| formula | space group | case | theory | result | observed |
|---|---|---|---|---|---|
| SrCaBiBr | R3m | - | LDA | calculated smallest valence-to-conduction band gap at the same k-point 0.461 eV | - |
| ordered Al0.4In0.2Ga0.4As | Cm | biaxial ε_∥ = +2.4%, (010) plane | HSE06 | calculated smallest valence-to-conduction band gap at the same k-point 1.081 eV; total energy per atom referenced to zero strain 12.64 meV atom⁻¹; direction-averaged in-plane stress σ_ip (positive for tension) 3.426 GPa | - |
| BeZn4S3Te2 | R3m | -1% biaxial strain in the (10-10) plane | r²SCAN | calculated smallest valence-to-conduction band gap at the same k-point 0.946 eV | - |
| lithium niobate-type ZnGeO3 | - | uniaxial strain ∥ [11-20]: -1% | r²SCAN | calculated smallest valence-to-conduction band gap at the same k-point 2.468 eV | - |
| ordered In0.25Al0.25Ga0.5P | Amm2 | - | DD-r²SCANH | calculated smallest valence-to-conduction band gap at the same k-point 2.340 eV | - |
| ordered Mg0.75Hg0.25Se | Cmmm | - | PBE0 | calculated smallest valence-to-conduction band gap at the same k-point 1.010 eV | - |
| ordered Ag2ZnSiSe1.5S2.5 | P1 | +4.5% uniaxial deformation along [100], cell otherwise fixed | LDA | calculated smallest valence-to-conduction band gap at the same k-point 1.074 eV | - |
| ScBiO3 | Cc | biaxial ε_∥ = -1.5%, (100) plane | HISS+SOC | calculated smallest valence-to-conduction band gap at the same k-point 4.042 eV | - |
| monoclinic Cu2SnS3 | - | at 3 GPa | HISS | calculated smallest valence-to-conduction band gap at the same k-point 1.473 eV | - |
| ordered Rb0.8Na0.2H | R-3m | - | r²SCAN-L | calculated smallest valence-to-conduction band gap at the same k-point 3.272 eV | - |
| Ga2O3 | R-3 | at 9 GPa | HSE06 | calculated smallest valence-to-conduction band gap at the same k-point 5.220 eV | Ga2O3 (β, C2/m) at ambient pressure: smallest direct gap = 4.9 eV (ARPES) |
| K3Nb2BiO9 | P-3m1 | - | B3PW91 | calculated smallest valence-to-conduction band gap at the same k-point 3.434 eV | - |
| B1 AgCl | - | - | RS-DDH | calculated smallest valence-to-conduction band gap at the same k-point 5.018 eV | smallest direct gap = 5.1 eV (roughly, at an unstated temperature, from the absorption edge) |
| SnBr4 | P-43m | at the lattice parameters of SnCl4 | DD-r²SCANH | calculated smallest valence-to-conduction band gap at the same k-point 4.203 eV | - |
| GaAl2N3 | I-4m2 | uniaxial strain ∥ [100]: +0.8% | HSE06 | calculated smallest valence-to-conduction band gap at the same k-point 4.534 eV | GaAl2N3 (alloy, P63mc): band gap = 4.87 eV (film, optical transmittance and reflectance) |
| ordered LaBr2I0.5Cl0.5 | Amm2 | under +1.2% shear between [010] and [100] | HSE06 | calculated smallest valence-to-conduction band gap at the same k-point 3.424 eV | - |